Simulation summary

compound, space group, system, functional, remark, result, observed
GeIn2Te4, -, "sheet, -1.5% biaxial strain in its plane", WC, -, density of states within about 0.2 eV of the Fermi level 0.225 states/eV per atom, -
NbCrS4, "P-6m2, #187", -, rVV10, doubtful, volume 18.4 Å³ per atom, -
ordered Mg0.5Zn0.5S0.5Se0.5, "P3m1, #156", under 3 GPa, DFT-r2SCAN, -, lattice constant a 3.939 Å; lattice constant c 12.93 Å; density 3.836 g/cm³; mean distance to the nearest neighbour 2.375 Å; shortest distance from Zn to its first shell of neighbours 2.305 Å; longest distance from Zn to its first shell of neighbours 2.422 Å, -
Fe3Mn, "R-3m, #166", "(11-20) biaxial strain, ε = -1%", PET-OMat-S (machine-learned potential), -, volume 11.0 Å³ per atom, -
GaSb (gallium antimonide), "P4/nmm, #129", -, DFT (LDA), doubtful: it includes the strain energy of another functional's geometry, formation energy 0.16 eV per atom, GaSb (F-43m): formation enthalpy = -41.9 kJ/mol
Zr2CN, "P4/mmm, #123", -, WC, -, density of states within about 0.4 eV of the Fermi level 0.253 states/eV per atom, -
ordered W0.5Mo0.5, "Cmmm, #65", -, DFT-PBEsol, doubtful: it includes the strain energy of another functional's geometry, energy relative to the Ama2 structure -90.55 meV/atom, -
PbIn2P2, "Cmcm, #63", [100] axis strained uniaxially by +0.8%, DFT-PBEsol, -, volume 24.4 Å³ per atom, -
MnPd2, Pnma, +1% uniaxial strain along [001], DFT-PBEsol, -, volume 14.3 Å³ per atom, -
Zn2Sn5O7, "C2/m, #12", -, DFT-PBEsol, -, hole mass (harmonic mean over directions) 0.225 m_e, -
TaRuCu2, P4/mmm, -, DFT-PBE, -, lowest optical phonon at the zone centre (negative if imaginary) 134.1 cm⁻¹, -
ordered PbSe0.5Te0.5, "R-3m, #166", -, DFT (LDA), -, calculated smallest direct gap 0.400 eV, "PbSe0.5Te0.5 (alloy, Fm-3m): band gap = 0.3 eV (300 K, optical gap)"
Cs2Mg2SbBi, P4mm, -, DFT-PBE, doubtful, mean electronic relative permittivity 8.929, -
In2ScAlO6, P4/mmm, at 10 GPa, PET-OMAD-S (machine-learned potential), -, volume 10.7 Å³ per atom, -
Fe (iron), "I4/mmm, #139", "(001) biaxial strain, ε = +0.8%", EAM (force field), doubtful: it relaxed to a cell whose proportions differ from the given one's by over 8%, volume 11.9 Å³ per atom, "unstrained Fe (Im-3m): volume = 11.78 Å³/atom (298 K, diffraction)"
AlS (aluminum monosulfide), "P6_3mc, #186", in the GaS lattice, PBE+D3(BJ), -, hole mass (harmonic mean over directions) 0.563 m_e, -
AgLi2F3, "C2/m, #12", -, WC, -, formation energy -2.31 eV per atom, -
HfO2 (hafnium oxide), "P4_2/nmc, #137", "(001) biaxial strain, ε = +3%", GW (G₀W₀@LDA), -, calculated band gap 5.99 eV, unstrained HfO2 (phase not stated): band gap = 5.8 eV (approximate)
TaCrS4, "Cmmm, #65", "uniaxially strained by +1.5% along [010], zero transverse strain", DFT-PBE, -, density of states within about 0.2 eV of the Fermi level 0.378 states/eV per atom; spin polarisation near the Fermi level 56.40 %; largest spin moment on one atom 2.599 μB, -
In2GaSe2S2, P3m1, -, r2SCAN+D3(BJ), -, density of states within about 0.2 eV of the Fermi level 0.430 states/eV per atom, -
BiScO3, "R3c, #161", -, PW91, -, calculated band gap 3.13 eV, -
Hf2CSi, "Pmmn, #59", -, DFT-PBE, -, density of states within about 0.2 eV of the Fermi level 0.266 states/eV per atom, -
1T-hafnium diselenide, -, [11-20]–[0001] shear strain: +0.75%, optB88-vdW, -, lowest optical phonon at the zone centre (negative if imaginary) 95.90 cm⁻¹, -
D022 niobium trialuminide, -, -, vdW-DF-cx, -, calculated band gap 0.00 eV, "NbAl3 (tI8 (Al3Ti type), I4/mmm): band gap = 0 eV (a metal, no gap)"
ordered WS0.75Se1.25, "P3m1, #156", "P3m1-ordered, unlike-pair fraction 25%", PBE+D3(BJ), -, volume 18.9 Å³ per atom, -
In3SbSe3Te3, Pm, -, DFT (LDA), -, formation energy -0.31 eV per atom, -
SnTi2Sr3O9, "P4/mmm, #123", -, rigid-ion Morse (force field), -, elastic constant C44 110.4 GPa, -
VGaSr2N4, "P4mm, #99", -, PET-OMat-S (machine-learned potential), without LO-TO splitting, highest zone-center phonon frequency 867 cm⁻¹, -
AlGa2BAs4, "P3m1, #156", -, PET-OMAD-S (machine-learned potential), -, bulk modulus 75 GPa, -
ordered NbAs0.5P0.5, "Imm2, #44", "(100) biaxial strain, ε = +2%", PBE+SOC, -, density of states within about 0.2 eV of the Fermi level 0.188 states/eV per atom, -
BiSb3S2Te4, "R3m, #160", "(001) biaxial strain, ε = +2.4%", DFT-HSE06, doubtful: the gap is so narrow that the bands may be crossed or inverted, calculated band gap 0.12 eV, -
cubic barium titanate, "Pm-3m, #221", -, WC, -, hole mass (harmonic mean over directions) 1.127 m_e, -